Formula  Symmetry  Case  Method  Remark  Volume per atom [Å^3/atom]  experiment
half-Heusler LaPtBi  F-43m  -  DFT (LDA)  -  26  -
TaNb2Hg6In3  Cmmm  -  BEEF-vdW  -  25  -
Cu3Au-type HfPt₃  -  -  SG4  -  16  HfPt3 (P63/mmc): volume = 15.83 Å³/atom (diffraction)
CdZnSeTe  P3m1  -  Stillinger-Weber (force field)  -  28  -
Ca₆SiGeO₂  Fm3̄m  -  SevenNet-l3i5 (machine-learned potential)  -  21  -
Ta-Au compound TaAu₅  C2/m  +3% biaxial strain in the (001) plane  DFT (LDA)  -  17  -
Al₂B₂NAs₃  Cm  -  MACE-MPA-0 (machine-learned potential)  -  17  -
NaRb2TlF6  R-3  -  PET-OMAD-S (machine-learned potential)  -  17  -
Zr₆CN₅  P3̄m1  -  r2SCAN+SOC  -  12  -
Ta2Se  P4/nmm  -0.8% uniaxial strain along [110]  r2SCAN+D3(BJ)  -  19  unstrained Ta2Se (P4/nmm): volume = 18.67 Å³/atom (diffraction)
MoWS₆ (molybdenum tungsten sulfide)  C2/m  -  DFT (r2SCAN)  -  19  -
CdCu6In  P-6m2  -  DFT-PBEsol  -  13  -
BaInSnH  P3m1  -  DFT (r2SCAN)  -  27  -
Ta₂AlB (tantalum aluminum boride)  P6₃/mmc  -  HISS+SOC  -  15  -
Ge₃Si₁₁  R3m  +2.4% uniaxial strain along [1-100]  DFT-PBEsol  -  21  -
Nowotny–Juza lithium zinc arsenide  -  -  PET-OMat-S (machine-learned potential)  -  18  -
Y-In-Ga compound YInGa  P3m1  -  DFT (r2SCAN)  doubtful: it relaxed to a cell whose proportions differ from the given one's by over 8%  24  -
PtNiSi (platinum nickel silicide)  P4/nmm  -  MACE-MPA-0 (machine-learned potential)  -  13  -
TiS2  R3m  -  r2SCAN+D3(BJ)  -  19  TiS2 (C2/m): volume = 39.12 Å³/atom (diffraction)
pentalithium gallate  P2/m  -  MS-PBEl  -  8  Li5GaO4 (Pbca): volume = 9.60 Å³/atom (diffraction)
CaSiAs₂  I4̄2d  -  DFT (r2SCAN)  -  24  -
Cs₃KAuI₂Cl  Pm  -  SevenNet-l3i5 (machine-learned potential)  -  50  -
Cs2PbCl5Br  I4mm  -  PET-OMat-S+D3(BJ) (machine-learned potential)  -  33  -
SrCu₂SiS₄  I4̄2m  +2.4% biaxial strain in the (001) plane  SevenNet-0 (machine-learned potential)  -  20  -
Al₄P₂AsSb  P3m1  -  PET-OMat-S (machine-learned potential)  -  24  -
2H-BaNiO3  P63/mmc  -  hybrid DFT (HSE06)  -  13  volume = 13.20 Å³/atom (diffraction)
SnCdTe₂ (tin cadmium telluride)  P3m1  +1.5% biaxial strain in the (0001) plane  DFT (LDA)  -  34  -
MoRh6Sn  P4/mmm  -  N12  -  14  -
RbY₂AgS₄ (rubidium yttrium silver sulfide)  P6̄m2  -  PET-OMAD-S (machine-learned potential)  -  23  -
MgCdGe2As4  I-4  at 2 GPa  PET-OMat-S (machine-learned potential)  -  25  -
InGe  Fd-3m  -  TPSS  -  22  -
Li2LuBiTe4  P2/m  -  hybrid DFT (HSE06)  -  29  -